DFT results

Within vdW-DF, tetragonal O6 Ru1 Sr2 Ti1 [I4/m] is found to have an electronic density of states near the Fermi level (within about 0.2 eV) of 0.270 states/eV per atom, a spin polarization near the Fermi level of -87.30 % and a maximum site-projected spin moment of 1.308 Bohr magnetons. L10 CoPt was studied in GGA-PBEsol, where its Drude plasma energy ħω_p along the c axis equals 6.614 eV, its (ρλ)_avg over directions equals 5.965 10⁻¹⁶ Ω m², its basal-plane ρλ equals 5.617 10⁻¹⁶ Ω m² and its bulk resistivity × MFP, c direction equals 6.808 10⁻¹⁶ Ω m². Ca2CuO2Cl2 [I4/mmm] was studied in r²SCAN, where its electronic density of states near the Fermi level (within about 0.2 eV) equals 0.119 states/eV per atom. Within GGA-PBEsol, D88 Mo5Si3 (remark: doubtful: the average over energy may be far from the value at the Fermi level itself, and can even change the other way) is found to have an electronic density of states near the Fermi level (within about 0.4 eV) of 0.826 states/eV per atom. trigonal O1 S1 Zr1 [P3m1] was studied in HSE06@PBE, where its theoretical minimum direct band gap equals 3.462 eV. monoclinic ordered Hf0.25Ti0.75C [C2/m] was studied in PET-OMat-S (machine-learned potential), where its B0 equals 241 GPa. H3TeCCl3 [P21/c] (-2% uniaxial strain along [010]) was studied in rev-vdW-DF2, where its strain energy equals 0.238 meV atom⁻¹ and its uniaxial stress (+ tensile, − compressive) equals -0.139 GPa. Within GGA-PBEsol, C15 ScNi2 (applied [110]–[001] shear of +3.6%) is found to have an electronic density of states near the Fermi level (within about 0.2 eV) of 0.714 states/eV per atom, a strain energy of 4.576 meV atom⁻¹ and a shear stress component of 3.081 GPa. hexagonal Ag1 Au1 In2 Ni2 [P-6m2] was studied in PET-OMat-S (machine-learned potential) (remark: without LO-TO splitting), where its highest Γ-point phonon frequency equals 193 1/cm. Within PET-OMat-S+D3(BJ) (machine-learned potential), GeHf2N4 [Pm] is found to have a volume of 15 Å3/atom. Within GGA-PBEsol, tetragonal Ge1 Sb2 Se4 [I-4m2] (at p = 2 GPa) is found to have a unit-cell parameter a of 5.594 Å, a length of lattice vector c of 11.00 Å, a crystallographic density Dx of 6.097 g/cc, an average nearest-neighbor distance ⟨dNN⟩ of 2.757 Å, a smallest first-neighbour distance of antimony of 2.797 Å and a distance from Sb to its farthest first-shell neighbor of 2.849 Å. Within GGA-PBE, cubic ordered Si0.5Sn0.5 [Fm-3m] is found to have a volume of 23 Å3/atom. Within GGA-PBEsol, WNb6 [Fmmm] (+2.4% uniaxial strain along [100]) is found to have a distance from W to its farthest first-shell neighbor of 2.790 Å and an avg. transverse strain εT of -0.737 %. Within GGA-PBE, orthorhombic Ba1 Cu2 Se4 Sn1 [Ama2] ((100) biaxial strain, ε = -1.6%) is found to have a theoretical band-gap energy of 0.4 eV. When unstrained Ba1 Cu2 Se4 Sn1 (Ama2) is measured, the band gap is 1.72 eV (powder). Within GGA-PBEsol, HfZrO4 [P-4m2] (+1.6% biaxial strain in the (001) plane, other dimensions held) (remark: without LO-TO splitting) is found to have a highest Γ-point phonon frequency of 634 1/cm. Within RPBE, orthorhombic Co1 Mo1 Ti1 [Ima2] ((100) biaxial strain, ε = +1.2%) is found to have a theoretical band-gap energy of 0.0 eV.